Simulation summary

At the DFT (PBEsol) level, Mg4Se3Te [P3m1] (-0.8% uniaxial strain along [1-100]) shows a lattice constant a of 4.282 Å, a lattice constant c of 13.90 Å, a density of 3.453 g/cm³, a mean distance to the nearest neighbour of 2.593 Å, a shortest distance from Mg to its first shell of neighbours of 2.573 Å and a longest distance from Mg to its first shell of neighbours of 2.794 Å.
According to DFT (PBE), nickel [Fm3̄m] has a lattice constant a of 3.517 Å, a density of 8.962 g/cm³ and a mean distance to the nearest neighbour of 2.487 Å. As measured, it has a = 3.524 Å (fcc, 298 K) and a density of 8890 kg/m³ (298 K, 99.6% Ni).
According to DFT (PBE), MnFe5Sn2Ge2 [Cm] (+3% uniaxial strain along [100]) has a lattice constant a of 9.261 Å, a lattice constant b of 5.119 Å, a lattice constant c of 7.092 Å, a density of 7.864 g/cm³, a mean distance to the nearest neighbour of 2.535 Å and a shortest distance from Sn to its first shell of neighbours of 2.570 Å.
At the DFT (LDA) level, TiW₂NbSi₄ [Pmm2] shows a lattice constant a of 2.961 Å, a lattice constant b of 7.729 Å, a lattice constant c of 5.095 Å, a density of 8.841 g/cm³ and a mean distance to the nearest neighbour of 2.552 Å.
According to DFT (PBEsol), tellurium [Pm3̄m] has a lattice constant a of 3.141 Å, a density of 6.839 g/cm³ and a mean distance to the nearest neighbour of 3.141 Å. In experiments on Te (hexagonal-rhombohedral, P3121), the density is 6.24 g/cm³ (293 K).
According to DFT (PBE), InCu₇O₄ [P2/m] (-1.5% uniaxial strain along [001]) has a lattice constant a of 4.462 Å, a lattice constant b of 5.969 Å, a lattice constant c of 6.731 Å, a density of 5.856 g/cm³, a mean distance to the nearest neighbour of 1.917 Å and a shortest distance from In to its first shell of neighbours of 2.473 Å.
According to DFT (PBE), lanthanum hexaboride [Pm3̄m] has a lattice constant a of 4.152 Å, a density of 4.727 g/cm³, a mean distance to the nearest neighbour of 1.858 Å, a shortest distance from B to its first shell of neighbours of 1.659 Å and a longest distance from B to its first shell of neighbours of 1.763 Å. In the lab, it shows a = 4.157 Å (diffraction) and a density of 4.73 g/cm³.
According to DFT (PBEsol), CuAl₇ [C2/m] (at 6 GPa) has a lattice constant a of 9.505 Å, a lattice constant b of 5.504 Å, a lattice constant c of 4.726 Å, a density of 3.594 g/cm³, a mean distance to the nearest neighbour of 2.703 Å and a shortest distance from Cu to its first shell of neighbours of 2.685 Å.